Task: estimate the rVV10 result for monoclinic B4N3P (space group C2/m, #12).
Answer: V/N 11.1 Å³ per atom

Task: estimate the PBEsol result for columbite Nb2MgO6 ([100], [010] shear strain component = +2.25%).
Answer: avg. NN distance r_NN 1.891 Å, d_min(O–first shell) 1.805 Å and d_max from O to its first coordination shell 2.327 Å

Q: What does CHGNet 0.3.0 (machine-learned potential) give for cubic Zr3PbO4F6 (space group Fm-3m, #225) (-1.5% (001) biaxial strain)?
A: The V/N is 12.0 Å³ per atom.

Task: estimate the PBE result for t-HfO2.
Answer: V/N 11.2 Å³ per atom
In experiments on HfO2 (P21/c), the volume is 11.53 Å³/atom (diffraction).